Simulation summary

Within strained cells' levels (r2SCAN, without spin-orbit coupling), In4Se3 (tetraindium triselenide) [Pnnm] (temperature: 600, bands: hse06, carriers: electrons, doping: 19) is found to have an electron DP constant of 2.5 eV.

Within r2SCAN meta-GGA, the yttrium nickel zinc silicide Y2Ni4ZnSi3 [P-4m2] is found to have a density of 6.25 g/cc, an energy above the lowest-energy combination of other phases of -1 meV/atom, a cohesive energy per atom of 4.98 eV/atom and a density of states at the Fermi level of 0.55 per eV per atom.

the indium vanadium oxide In2V2O7 [C2/m] was studied in r2SCAN+U+rVV10, where its Γ_4ph/Γ_total of heat-carrying phonons at 300 K (r2SCAN+U, BTE) equals 7.7 %, its phonon mean free path at 50% cumulative lattice thermal conductivity at 300 K (BTE, r2SCAN+U) equals 28.7 nm and its κ_L(50 nm grains)/κ_L(bulk) at 300 K in r2SCAN+U+vdW equals 63.0 %.

Measurements on WTe2 (Pmn21) find a density of 9.43 g/cm³. WTe2 [Pmn21] was studied in vdW-DF3-opt2, where its density equals 9.39 g/cc, its energy above the lowest-energy combination of other phases equals -68 meV/atom and its density of states at the Fermi level equals 0.20 per eV per atom.

Within HSE06 hybrid DFT, the barium lutetium oxide Ba3Lu4O9 [R3] is found to have a net magnetization of 0.00 μB per atom.

the calcium cerium nitride CaCe2N3 [C2/m] was studied in r2SCAN meta-GGA, where its density equals 6.24 g/cc, its energy above the lowest-energy combination of other phases equals 8 meV/atom, its cohesive energy per atom equals 5.64 eV/atom and its density of states at the Fermi level equals 0.75 per eV per atom.

Within isotropic Eliashberg theory in r2SCAN, Ti4BN3 [Cmcm] (spin-orbit: if heavy) is found to have a superconducting transition temperature from isotropic Eliashberg theory of 8.3 K.

the calcium aluminum arsenide Ca3AlAs3 [Pnma] (temperature: 300) was studied in HSE06 hybrid DFT, where its lattice thermal conductivity (LTC) along the highest-LTC direction, HSE06-BTE, 300 K equals 3.48 W/mK, its directionally averaged lattice thermal conductivity κ_L of the isotopically pure crystal at 300 K from the HSE06 phonon BTE equals 2.23 W/mK, its four-phonon scattering rate normalized to the total rate for heat-carrying phonons at 300 K (BTE at the HSE06 level) equals 6.4 %, its thermal-conductivity-weighted median phonon mean free path at 300 K from HSE06 BTE calculations equals 14.9 nm, its 300 K lattice thermal conductivity (LTC) along a from the Peierls–Boltzmann equation using HSE06 equals 1.70 W/mK and its bb component of the lattice thermal conductivity tensor at 300 K (BTE with HSE06 force constants) equals 3.48 W/mK.

Within r2SCAN+rVV10, the (100) face of silver tin telluride Ag3SnTe3 [P2_1/c] is found to have an ionization potential (IP) of 5.43 eV.

ferropseudobrookite (ferrous dititanate) was studied in r2SCAN+U, with HSE06's ε∞, where its top of the phonon spectrum at Γ with the LO–TO correction applied equals 860 cm⁻¹ and its maximum refractive index n over all polarization directions equals 2.30.

Within harmonic phonons in HSE06 (with PBEsol+U's Born charges), Ca2CuO3 [Immm] is found to have a HSE06 rms displacement of O along one axis at 298 K of 0.085 Å and an average O phonon frequency (HSE06) of 375 cm⁻¹.

the Hf-Mn-Ir compound Hf2MnIr [Fm-3m] was studied in Eliashberg theory (on r2SCAN's linear response, with PBEsol's spin-orbit correction), where its Sommerfeld coefficient γ (r2SCAN, SOC-corrected where applicable) equals 1.18 mJ/(mol K²), its anisotropic Eliashberg T_c (r2SCAN, with any spin-orbit correction) equals 0.0 K, its EPC constant λ (r2SCAN, SOC-corrected where applicable) equals 0.06, its T_c (iso. Eliashberg, r2SCAN, incl. any SOC correction) equals 0.0 K, its electron–phonon coupling constant times mean square phonon energy equals 30.9 meV² and its α²F-weighted log-average phonon energy from r2SCAN, including any correction for SOC equals 18.7 meV.

Within r2SCAN meta-GGA, the potassium lithium mercury telluride KLiHgTe2 [I-4m2] is found to have an ε_∞ (r2SCAN) of 6.93.

the potassium manganese vanadium oxide K2MnV2O7 [P-42_1m] was studied in r2SCAN+U, where its bulk modulus B equals 39 GPa.

The (10-12) face of lanthanum copper silicide LaCuSi [P6_3/mmc] was studied in r2SCAN meta-GGA, where its γ_surf equals 1.09 J/m^2.

Within r2SCAN meta-GGA, Th3In2C [Cmmm] is found to have an atomic volume of 26.0 A^3/atom.

La4O4Se3 [Amm2] was studied in DD-r2SCANH with spin-orbit coupling, where its lowest direct band-to-band transition energy minus band gap in DD-r2SCANH equals 0.01 eV.

Within r2SCAN meta-GGA, Ba2TeF2 [I4/mmm] is found to have a modulus of rigidity of 21 GPa and a modulus of elasticity of 54 GPa.

the Sr-Cu-Sn compound Sr3Cu2Sn7 [Cmmm] was studied in r2SCAN meta-GGA, where its heat of formation equals -0.42 eV/atom.

Within r2SCAN+rVV10, the tantalum molybdenum oxide Ta2Mo2O11 [R-3m] is found to have a bulk modulus B of 55 GPa.

Within r2SCAN with the coupling to phonons, the Rh-Zn compound Rh2Zn3 [P4/m] is found to have a Sommerfeld coefficient γ (r2SCAN, SOC-corrected where applicable) of 2.69 mJ/(mol K²).

The (20-21) face of La-Pd compound LaPd5 [P6/mmm] was studied in r2SCAN meta-GGA, where its E_vac − E_F equals 4.07 eV.

When B2O3 (amorphous) is measured, the thermal conductivity is 0.58 W/(m K) (300 K). Within Boltzmann equation in PET-MAD, on a structure that the potential relaxed and DFT didn't, beta-B2O3 [Cmc21] (temperature: 300) is found to have a wave-like tunneling fraction of κ_L at 300 K from the Boltzmann transport equation with a machine learning potential of 0.36 %, a proportion of heat-carrying phonon scattering due to 4-phonon interactions at 300 K (Peierls-Boltzmann equation, machine-learning force field) of 1.8 %, a κ-weighted median phonon MFP (MLIP, BTE, 300 K) of 138.2 nm, a κ_lat (a axis, 300 K, MLIP-BTE) of 111.18 W/mK, a phononic thermal conductivity κ_ph parallel to the crystallographic b axis at 300 K from the BTE with a machine learning potential (MLP) of 92.04 W/mK and a κ_ph ∥ c (300 K, BTE, ML potential) of 104.50 W/mK.

Within r2SCAN+U, Cu6ErO8Cl [Fm-3m] (remark: 4f levels left out) is found to have a theoretical band gap of 0.00 eV.

Measurements on Sr3AlAs3 (Cmce) find a volume of 28.48 Å³/atom (200 K, diffraction). the strontium aluminum arsenide Sr3AlAs3 [Cmce] was studied in r2SCAN+rVV10, where its atomic volume equals 28.4 A^3/atom.

NaLiMgS2 [P3m1] was studied in PBEsol, with HSE06's band energies, where its weighted hole mobility μ(m*_DOS/m_e)^(3/2) equals 16 cm² V⁻¹ s⁻¹ and its ab-plane hole mobility μ_h for tetragonal, trigonal or hexagonal symmetry equals 6 cm² V⁻¹ s⁻¹.

Within Boltzmann equation in r2SCAN, with Se's mass set to 16, the lanthanum thorium selenide La2ThSe5 [Pnma] (temperature: 300, mass of: Se, mass: 16.0) is found to have an off-diagonal share of the phonon thermal conductivity at 300 K from r2SCAN Boltzmann transport with one atomic species assigned a different mass of 8.95 %, a Γ_4ph/Γ_total of heat-carrying phonons at 300 K (r2SCAN, BTE, mass of one element changed) of 4.9 %, a κ-weighted median phonon MFP at 300 K with mass substitution on one element (Boltzmann transport, r2SCAN meta-GGA) of 43.2 nm, a lattice thermal conductivity along the a axis at 300 K from the Boltzmann transport equation in r2SCAN with the atomic mass of one element changed of 2.28 W/mK, a κ_l,b (300 K, BTE, r2SCAN, mass substitution on one element) of 3.03 W/mK and a r²SCAN Boltzmann transport lattice thermal conductivity κ_lat along c at 300 K with an artificial mass for one element of 2.79 W/mK.

the sodium beryllium antimonide NaBeSb [P6_3/mmc] (temperature: 900, bands: hse06, carriers: electrons, doping: 19) was studied in AMSET without the carriers' screening of phonons (r2SCAN's bands fitted to HSE06's, with spin-orbit coupling), where its AMSET-predicted Seebeck coefficient α at 900 K for 10¹⁹ cm⁻³ electron doping equals -526 uV/K, its (S²σ)_max (n-type, T = 900 K, AMSET) equals 44.4 μW/(cm K²), its peak n-type thermoelectric power factor S²σ at 900 K along the most favorable axis, from AMSET equals 53.1 μW/(cm K²), its AMSET peak σS² along the most favourable axis divided by σS² along the least favourable axis at equal n-type doping and 900 K equals 1.3 and its ZT at optimal n-type doping (T = 900 K, assumed κ_L) equals 1.61.

Within Boltzmann equation in r2SCAN, Mg2GeO4 [Fd-3m] is found to have a fraction of the phonon thermal conductivity carried by interband tunneling at 300 K (r2SCAN BTE) of 2.01 %, a lattice thermal conductivity anisotropy ratio κ_max/κ_min at 300 K (BTE, r2SCAN) of 1.00, a minimum principal component of κ_ph(300 K) from the BTE at the r²SCAN level of 34.27 W/mK, an average frequency-normalised phonon linewidth at 300 K (Boltzmann transport, r2SCAN) of 0.76 % and an orientationally averaged κ_lat at 300 K from r2SCAN of 34.27 W/mK.

Within r2SCAN meta-GGA, the manganese platinum antimonide Mn2Pt9Sb [P4/mmm] is found to have a bulk modulus B of 219 GPa.

CuCaSF [P4/nmm] was studied in r2SCAN+rVV10, where its density equals 4.34 g/cc, its energy above the lowest-energy combination of other phases equals -5 meV/atom and its cohesive energy per atom equals 4.90 eV/atom.

Within rev-vdW-DF2, Ag2InAlTe4 [I-4] is found to have an atomic volume of 32.4 A^3/atom.